DFT results

1T-HfS2 (P-3m1) / MACE-MPA-0+D3(BJ) (machine-learned potential) / volume 22 Å³/atom
AlB2-type zirconium boride / AM05 / volume 10 Å³/atom; vs experimental value: volume = 10.18 Å³/atom (diffraction)
La3Zn2 (I4/mmm, tetragonal) / SOGGA / volume 26 Å³/atom
LaY2LuO6 (P3m1, trigonal) / PBEsol / volume 14 Å³/atom